According to DFT-r2SCAN, Ag1 Co2 Y2 in P4/mbm has an avg. Bader vol. (Y) of 15.8 Å^3, an avg. Bader vol. (Co) of 20.5 Å^3 and an avg. Bader vol. (Ag) of 26.2 Å^3.

At the DFT-r2SCAN level, Ga1 Mg1 Ru1 in Pmmm shows a formation enthalpy of -0.3 eV per atom.

According to DFT-r2SCAN, Al2 Ba3 Ge2 in Immm (remark: metallic, and in good metals electrons carry most of the heat) has a carrier thermal conductivity at 300 K according to the Wiedemann–Franz law of 7.3 W/(m·K), a K/μ of 1.60, a longitudinal speed of sound of 3.83 km/s, a transverse sound velocity of 2.24 km/s, an average sound velocity of 2.48 km/s, a Θ_D of 233 K and a lower limit of lattice thermal conductivity of 0.46 W/(m·K).

At the DFT-r2SCAN level, Mn1 Rh2 S4 in Fd-3m shows a pressure coefficient of the band gap dE_g/dP of -6.9 meV/GPa, a calculated V(dE_g/dV) of 0.72 eV, a calculated logarithmic volume derivative of the minimum direct bandgap of 0.53 eV, a slope of ln(magnetic moment) vs. ln(volume) of 0.29 and a hydrostatic bulk modulus of 104 GPa.

At the DFT-r2SCAN level, B6O in Cmcm shows a shear modulus G of 222 GPa, an E of 506 GPa, a Poisson's ratio of 0.14, a crystallographic density D_x of 2.63 g/cm^3, a hydrostatic bulk modulus of 233 GPa and a universal elastic anisotropy index of 0.07. Measurements on B6O (R-3m) find a shear modulus of 204 GPa, a Young's modulus of 484 GPa (polycrystal, 99% dense, pulse-echo ultrasound), a density of 2.601 g/cm³ and a bulk modulus of 243 GPa (polycrystal, 99% dense, pulse-echo ultrasound).

According to DFT-r2SCAN, La1 O8 Rb1 Te2 in C2/c has a La NQCC (absolute value) of 28.9 MHz, a highest pure quadrupole resonance frequency of lanthanum of 5.80 MHz, an electric field gradient (EFG) V_zz at tellurium nuclei of 13.0 ×10²¹ V/m² and an asymmetry parameter of the electric field gradient at Te of 0.83.

According to r2SCAN+SOC, Al1 Hg2 Rb1 Se4 in I222 has a r2SCAN-calculated gap including spin-orbit effects of 1.48 eV.

According to r2SCAN shifted to the HSE06 gap, K2BaOsO5 in Immm has an index of refraction along a at a wavelength of 589 nm of 3.63, a real part of the refractive index for E ∥ b at 589 nm of 2.40 and a n_c(589 nm) of 2.20.

At the r2SCAN shifted to the HSE06 gap level, AmNbO4 in P2/c shows a refractive index at 589 nm at 14° to the c axis of 2.12, a real part of the refractive index for E ∥ b at 589 nm of 2.15 and a refractive index at 589 nm in a direction 19° from the a axis of 2.27.

According to DFT-r2SCAN, Ag1 Ca2 Sn2 in C2/m has a reflectivity at 450 nm of 51 %, a reflectivity at 550 nm of 50 %, a reflectivity at 633 nm of 51 % and a reflectivity at 650 nm of 50 %.

According to DFT-r2SCAN, La3 O12 Y5 in P1 has an average net Bader charge per La atom of 2.09 e, an average net Bader charge per Y atom of 2.21 e and an average net Bader charge per O atom of -1.45 e.

At the r2SCAN+rVV10 level, ordered BaTe0.25S0.75 in Cmmm shows a stiffness coefficient c44 of 16.3 GPa, a stiffness coefficient c55 of 41.1 GPa and a stiffness coefficient c66 of 16.3 GPa.